First-principles data

compound; space group; measured; theory; volume [Å³ per atom]
tetragonal ordered Zr₀.₅Ti₀.₅; #123; -; DFT (r2SCAN); 20.3
tetragonal NbPd₂Zn₃ intermetallic; #99; -; DFT (r2SCAN); 14.7
kesterite Cu₂ZnSiS₄; -; Cu2ZnSiS4 (Pmn21): volume 18.26 Å³/atom (296 K, diffraction); PET-OMAD-S (machine-learned potential); 17.6
trigonal As₂Se₃; #164; As2Se3 (P21/c): volume 25.93 Å³/atom (diffraction); rVV10; 24.6